DFT results

At the PBE+D3(BJ) level, trigonal NbS2Se2W [#156] (ε_biax = -2.4% in the (0001) plane) shows a volume of 18.4 Å³ per atom.
According to GGA-PBE, Hf3Sn3N8 [P-6] (at 10 GPa) has a volume of 15.4 Å³ per atom.
In the lab, unstrained SSc (Fm-3m) shows a volume of 17.23 Å³/atom (diffraction). At the PET-OMAD-S (machine-learned potential) level, rock-salt SSc [#225] (ε_biax = -1.5% in the (110) plane) shows a volume of 16.7 Å³ per atom.
According to SevenNet-l3i5 (machine-learned potential), rhombohedral ordered Sn0.25Si0.25Ge0.5 [#160] (ε_biax = +3% in the (0001) plane) has a volume of 26.1 Å³ per atom.
At the GGA-PBE level, orthorhombic Bi5In6Sb [#25] (ε_biax = +2% in the (001) plane) shows a volume of 31.3 Å³ per atom.
Experimentally, SrSeO3 (P21/m) has a volume of 15.29 Å³/atom (295 K, diffraction). At the r2SCAN+rVV10 level, SrSeO3 [P21/m] shows a volume of 15.0 Å³ per atom.
At the r2SCAN+SOC level, tetragonal ordered Hf0.75Ti0.25O2 [#121] shows a volume of 10.9 Å³ per atom.
Experiment gives CuInTe2 (I-42d) a volume of 29.33 Å³/atom (diffraction). According to WC, rhombohedral CuInTe2 [#166] has a volume of 24.4 Å³ per atom.
When O2V (P21/c) is measured, the volume is 9.79 Å³/atom (diffraction). At the MACE-MPA-0 (machine-learned potential) level, tetragonal O2V [#139] shows a volume of 24.5 Å³ per atom.
At the GGA-PBEsol level, orthorhombic AgAu2 [#71] (ε_biax = -3% in the (001) plane) shows a volume of 16.6 Å³ per atom.
At the revPBE level, monoclinic Cs2N2O3S3 [#6] shows a volume of 27.0 Å³ per atom.
At the r2SCAN+rVV10 level, trigonal ISbTi [#156] (P = 1 GPa) shows a volume of 27.6 Å³ per atom.
At the GGA-PBE level, MgInGe [F-43m] shows a volume of 25.6 Å³ per atom.
When unstrained N2OSi2 (Cmc21) is measured, the volume is 11.81 Å³/atom (diffraction). At the DFT-LDA level, sinoite (N2OSi2) (ε_biax = +1% in the (001) plane) shows a volume of 11.9 Å³ per atom.
According to SevenNet-l3i5 (machine-learned potential), Al4MgZnO8 [F-43m] has a volume of 9.8 Å³ per atom.
According to DFT-LDA, rhombohedral AsCuF4 [#166] has a volume of 11.5 Å³ per atom.
According to PET-OMat-S (machine-learned potential), monoclinic CGe [#6] (under uniaxial strain of +1% in the [100] direction) has a volume of 12.8 Å³ per atom.
At the GGA-PBE level, monoclinic ordered TiSi0.5Ge0.5 [#10] (under uniaxial strain of -1.2% in the [100] direction) shows a volume of 15.3 Å³ per atom.
According to r²SCAN, orthorhombic Ge2NiPd [#31] (under uniaxial strain of +0.5% in the [001] direction) has a volume of 14.8 Å³ per atom.
According to SevenNet-l3i5 (machine-learned potential), SrMn2As2 [P-3m1] (-1.6% biaxial strain in the (0001) plane) has a volume of 20.6 Å³ per atom.
As measured, AlSb (F-43m) has a volume of 28.86 Å³/atom (diffraction). At the GGA-PBEsol level, B1 AlSb shows a volume of 23.0 Å³ per atom.
At the r²SCAN level, tetragonal ordered Sn0.5Ge0.5 [#119] (P = 4 GPa) shows a volume of 21.9 Å³ per atom.
At the PET-OMat-S (machine-learned potential) level, tetragonal TaW2 [#139] shows a volume of 16.8 Å³ per atom.
At the PBE+D3(BJ) level, trigonal ordered In0.5Ga0.5S0.5Se0.5 [#156] (ε_biax = +3% in the (0001) plane) shows a volume of 26.4 Å³ per atom.
According to MACE-MPA-0 (machine-learned potential), trigonal MoN2V [#164] (ε_biax = -1.2% in the (0001) plane) has a volume of 9.4 Å³ per atom.
In the lab, unstrained Si2Ti (Fddd) shows a volume of 14.14 Å³/atom (diffraction). At the SevenNet-l3i5 (machine-learned potential) level, C54 Si2Ti (ε_biax = +1.5% in the (010) plane) shows a volume of 14.4 Å³ per atom.
According to Stillinger-Weber (force field), Cd3SeTe2 [Imm2] has a volume of 31.8 Å³ per atom.
At the GGA-PBE level, trigonal CCrHfN [#156] shows a volume of 10.3 Å³ per atom.
As measured, unstrained N4Si3 (P63/m) has a volume of 10.40 Å³/atom (295 K, diffraction). According to GFN1-xTB (tight binding), beta-N4Si3 [#176] (ε_biax = +1.6% in the (11-20) plane) has a volume of 11.5 Å³ per atom.
At the DFT-LDA level, hexagonal Hf2S [#194] (ε_biax = +1.5% in the (11-20) plane) shows a volume of 18.7 Å³ per atom.
According to GGA-PBEsol, tetragonal ordered In0.5Al0.5P [#115] has a volume of 22.8 Å³ per atom.
According to PET-OMAD-S (machine-learned potential), InAl [Cmmm] has a volume of 21.5 Å³ per atom.